Calculated properties

We ran r²SCAN on orthorhombic SnCaO₃ and found that its ΔHf is -2.5 eV atom⁻¹.
When monoclinic CrMnLa₂O₆ (C2/m, monoclinic) is calculated with r²SCAN, the CBM effective mass is 0.97 m₀.
We ran r2SCAN+rVV10 on orthorhombic CdAg₂GeO₄ (Pmn2₁, orthorhombic) and found that its net magnetic moment μ is 0.0 μB per atom.
We ran PBEsol on rhombohedral SrSmO₄B (R32, rhombohedral) (remark: 4f levels left out) and found that its computed minimum vertical gap between the valence and conduction bands is 3.60 eV.
When Sr3MgNb2O9 (P-3m1) is calculated with HSE06, the computed band gap is 4.2 eV.
When Ba5Ta4O15 (P-3m1) is calculated with r²SCAN, the computed band gap is 3.6 eV. As measured, it has an optical gap of 3.97 eV (hexagonal layered perovskite, powder, 298 K, UV-vis diffuse reflectance).
When cubic InLuF₆ (Fm3̄m, cubic) is calculated with r²SCAN, the net magnetic moment μ is 0.0 μB per atom.
When tetragonal PtCeN (P4/nmm, tetragonal) is calculated with PBEsol, harmonic, the minimum PBEsol ω_opt at Γ (< 0 if imaginary) is 44 1/cm, the GGA-PBEsol frequency of the top Gamma-point phonon excluding the LO shift is 517 1/cm, the min ωph(q) over cell-doubling q (PBEsol, < 0 if imaginary) is -18 1/cm, the most negative imaginary-mode wavenumber calculated with the PBEsol functional (0 if none) is -18 1/cm and the ω_max (PBEsol phonons) is 637 1/cm.
When cubic Sn₂Ru (Fm3̄m, cubic) is calculated with PBE, the density ρ is 8.56 g/cc, the decomposition energy (negative if stable) is 147 meV/atom, the cohesive energy is 4.39 eV atom⁻¹ and the Fermi-level density of states is 0.90 per eV per atom.
When BaUO2Br6 (P1) is calculated with r²SCAN, the ΔHf is -1.9 eV atom⁻¹.
When orthorhombic BaNaBr₃ (Cmcm, orthorhombic) is calculated with r²SCAN, the directionally averaged lattice thermal conductivity κl at room temperature for a monoisotopic composition (Peierls–Boltzmann equation, r2SCAN) is 0.66 W m⁻¹ K⁻¹ and the r2SCAN BTE 4ph share of heat-carrying phonon scattering at room temperature is 16 %.
When SmInSe2 (R-3m) (temperature: 300, carriers: holes, doping: 19) is calculated with r2SCAN's bands with HSE06's correction to the gap (with spin-orbit coupling) (remark: 4f levels left out), the computed energy gap including spin-orbit interaction is 0.95 eV.
When rhombohedral TiCa₂GeO₆ (R3̄, rhombohedral) is calculated with PBEsol, the computed band gap is 3.2 eV.
When tetragonal As₂O₃Te₂Cl₈ (I4₁/amd, tetragonal) is calculated with r2SCAN+rVV10, the net magnetic moment μ is 0.0 μB per atom.
When orthorhombic PbBr₂ is calculated with HSE06+D3, the atomic volume is 29 A^3/atom. In experiments on it, the volume is 30.32 Å³/atom (diffraction).
We ran r²SCAN on Zn2NBr (Pna21) and found that its density ρ is 5.17 g/cc, its decomposition energy (negative if stable) is -105 meV/atom and its cohesive energy is 2.78 eV atom⁻¹.